First-principles data

| compound | symmetry | functional | remark | result | observed |
|---|---|---|---|---|---|
| tetragonal HMo2 | I4_1/amd | PET-MAD-S 1.6 (machine-learned potential) | - | compression modulus 206 GPa | - |
| tetragonal CdHfN2 | I-42d | GGA-PBEsol | without LO-TO splitting | highest phonon wavenumber at q = 0 (without LO–TO splitting) 758 cm-1 | - |
| In4AlP3Sb2 | Imm2 | HSE | - | computed smallest direct gap 0.726 eV | - |
| hexagonal bismuth oxyfluoride | P6_3mc | GGA-PBEsol | - | cell volume per atom 13.9 Å3/atom | BiOF (P4/nmm): volume = 14.57 Å³/atom (diffraction) |